{"formula": "AlScN2", "sg": "P-4m2", "xc": "DFT-PBEsol", "remark": "doubtful", "lattice thermal conductivity in the c direction at 300 K [W/(m·K)]": 57.08}
{"formula": "CaAl2TiO6", "sg": "R-3, #148", "xc": "DFT-PBEsol", "remark": "doubtful", "lattice thermal conductivity in the c direction at 300 K [W/(m·K)]": 4.312}
{"formula": "chalcopyrite GaAlN2", "xc": "DFT (r2SCAN)", "remark": "doubtful: two programs disagree under PBEsol", "lattice thermal conductivity in the c direction at 300 K [W/(m·K)]": 100.2}
{"formula": "WSeS", "sg": "P-3m1, #164", "case": "4/4 superlattice", "xc": "r2SCAN+D3(BJ)", "remark": "doubtful", "lattice thermal conductivity in the c direction at 300 K [W/(m·K)]": 1.335}
{"formula": "Ti2N2O", "sg": "I4/mmm, #139", "xc": "DFT (r2SCAN)", "remark": "doubtful", "lattice thermal conductivity in the c direction at 300 K [W/(m·K)]": 22.73}
{"formula": "wurtzite HgS", "sg": "P63mc, #186", "xc": "DFT-PBEsol", "remark": "doubtful", "lattice thermal conductivity in the c direction at 300 K [W/(m·K)]": 1.950}
{"formula": "NaBeBi", "sg": "P63/mmc, #194", "xc": "DFT-PBEsol", "remark": "doubtful: two programs disagree under PBEsol", "lattice thermal conductivity in the c direction at 300 K [W/(m·K)]": 0.929}
{"formula": "HfTi2GeC4", "sg": "P3m1", "xc": "DFT (r2SCAN)", "remark": "doubtful", "lattice thermal conductivity in the c direction at 300 K [W/(m·K)]": 12.30}
{"formula": "Cd5ZnS4Se2", "sg": "P3m1, #156", "xc": "DFT (r2SCAN)", "remark": "doubtful", "lattice thermal conductivity in the c direction at 300 K [W/(m·K)]": 3.676}
{"formula": "InAl4P2As3", "sg": "R3m, #160", "xc": "DFT-PBEsol", "remark": "doubtful", "lattice thermal conductivity in the c direction at 300 K [W/(m·K)]": 8.192}
{"formula": "Mg2Zn5Te7", "sg": "R3m, #160", "xc": "DFT (r2SCAN)", "remark": "doubtful", "lattice thermal conductivity in the c direction at 300 K [W/(m·K)]": 7.729}
{"formula": "Mg3BN3", "sg": "P4/mmm", "xc": "DFT-PBEsol", "remark": "doubtful", "lattice thermal conductivity in the c direction at 300 K [W/(m·K)]": 10.38}
{"formula": "BiTeBr", "sg": "P63mc, #186", "xc": "r2SCAN+D3(BJ)", "remark": "doubtful: two programs disagree under rev-vdW-DF2", "lattice thermal conductivity in the c direction at 300 K [W/(m·K)]": 0.651, "lab value": "BiTeBr (P3m1): thermal conductivity 1.3 W/(m K) (295 K, less the electrons' part, experimental lattice part)"}
{"formula": "MgBe2Zn2Te5", "sg": "R3m, #160", "xc": "DFT-PBEsol", "remark": "doubtful", "lattice thermal conductivity in the c direction at 300 K [W/(m·K)]": 5.527}
{"formula": "GeSi2", "sg": "I41/amd, #141", "case": "ε_[100] = +1%, uniaxial", "xc": "DFT-PBEsol", "remark": "doubtful: two programs disagree under PBEsol", "lattice thermal conductivity in the c direction at 300 K [W/(m·K)]": 40.35}
{"formula": "Ti2Sn3C5", "sg": "P3m1", "xc": "DFT (r2SCAN)", "remark": "doubtful", "lattice thermal conductivity in the c direction at 300 K [W/(m·K)]": 27.14}